Ga2Al2N3P (space group P3m1), on the lattice of In2Al2N3P by SevenNet-l3i5 (machine-learned potential) (remark: without LO-TO splitting) => maximum zone-center phonon frequency (no LO-TO splitting) 602 1/cm
ScZrRuCo (space group F-43m) by PET-OMat-S (machine-learned potential) (remark: without LO-TO splitting) => maximum zone-center phonon frequency (no LO-TO splitting) 250 1/cm
Al2At3 (space group I4_1/amd), on the lattice of Tl2At3 by PET-MAD-S 1.6 (machine-learned potential) (remark: without LO-TO splitting) => maximum zone-center phonon frequency (no LO-TO splitting) 134 1/cm
NaSrSb (space group F-43m) by PBEsol+D3 (remark: without LO-TO splitting) => maximum zone-center phonon frequency (no LO-TO splitting) 147 1/cm
CaClI (space group C2/m), at 0.5 GPa by r2SCAN+D3(BJ) (remark: without LO-TO splitting) => maximum zone-center phonon frequency (no LO-TO splitting) 248 1/cm
KTlS (space group P2_1/m) by HSE (remark: without LO-TO splitting) => maximum zone-center phonon frequency (no LO-TO splitting) 205 1/cm
NaAlSbH (space group P63mc), on the lattice of NaAlAsH by HSE (remark: without LO-TO splitting) => maximum zone-center phonon frequency (no LO-TO splitting) 1737 1/cm
WMo2 (space group Fmmm), on the lattice of NbMo2 by GGA-PBEsol (remark: without LO-TO splitting) => maximum zone-center phonon frequency (no LO-TO splitting) 227 1/cm
TaWSe3Te (space group P3m1) by rev-vdW-DF2 (remark: without LO-TO splitting) => maximum zone-center phonon frequency (no LO-TO splitting) 283 1/cm
gamma'-MoC (space group P6_3/mmc), at 4 GPa by PET-OMat-S (machine-learned potential) (remark: without LO-TO splitting) => maximum zone-center phonon frequency (no LO-TO splitting) 721 1/cm
LaHfGe (space group P4/nmm) by GGA-PBEsol (remark: without LO-TO splitting) => maximum zone-center phonon frequency (no LO-TO splitting) 174 1/cm
V3B4 (space group Immm), +2% uniaxial strain along [100], other dimensions held by PET-OMat-S (machine-learned potential) (remark: without LO-TO splitting) => maximum zone-center phonon frequency (no LO-TO splitting) 871 1/cm
Hf4RhZn (space group P4/mmm), +1% biaxial strain in the (001) plane by MACE-MPA-0 (machine-learned potential) (remark: without LO-TO splitting) => maximum zone-center phonon frequency (no LO-TO splitting) 158 1/cm
SnGe2N4 (space group Imma), +1.5% biaxial strain in the (010) plane by GGA-PBEsol (remark: without LO-TO splitting) => maximum zone-center phonon frequency (no LO-TO splitting) 742 1/cm
MoP (space group P-6m2) by PET-OMat-S (machine-learned potential) (remark: without LO-TO splitting) => maximum zone-center phonon frequency (no LO-TO splitting) 403 1/cm [experimental value: highest zone-centre phonon 409 cm⁻¹ (single crystal, Raman at room temperature)]
AuNCO (space group Cmcm) by rev-vdW-DF2 (remark: without LO-TO splitting) => maximum zone-center phonon frequency (no LO-TO splitting) 2176 1/cm